Simulation summary

According to DFT (LDA), PtSiCSn (R3m) has a volume of 14.8 Å³/atom.

At the PBE+D3(BJ) level, 2H-tungsten(IV) selenide (P6₃/mmc) (+2% (0001) biaxial strain) shows a strain energy of 10.90 meV atom⁻¹ and a mean biaxial stress (tension positive) of 4.322 GPa.

As measured, GaSb (zincblende, F-43m) has a bulk modulus of 56.3 GPa. At the PET-OMat-S (machine-learned potential) level, wurtzite gallium(III) antimonide (P6₃mc) shows a bulk modulus B of 44 GPa.

Experimentally, Sb (Pm-3m) at ambient pressure has a volume of 31.55 Å³/atom (diffraction). At the DFT (r2SCAN) level, elemental antimony (Sb) (Pm3̄m) (external pressure of 1.5 GPa) shows a volume of 28.7 Å³/atom.

At the DFT (PBE) level, PtNi₇Si₈ (Cm) (uniaxial strain ∥ [010]: -1.5%) shows a longest center-to-vertex distance in the Pt coordination polyhedron of 2.753 angstrom and an average strain perpendicular to the loading direction of 0.656 %.

According to DFT (PBEsol), CdHgZn₂S₄ (P3m1) (+2% (101̄0) biaxial strain) has a volume of 22.4 Å³/atom.

At the r2SCAN+SOC level, Sn₂Ga₂Te₅ (P3̄m1) (using the Ge₂Ga₂Te₅ cell parameters) (remark: doubtful) shows a density of states at the Fermi level of 0.445 states/eV per atom.

According to PET-OMat-S (machine-learned potential), La₂CoNi₇Zn₂ (P6̄m2) (+1% (0001) biaxial strain) has a strain energy of 1.987 meV atom⁻¹ and a mean biaxial stress (tension positive) of 2.100 GPa.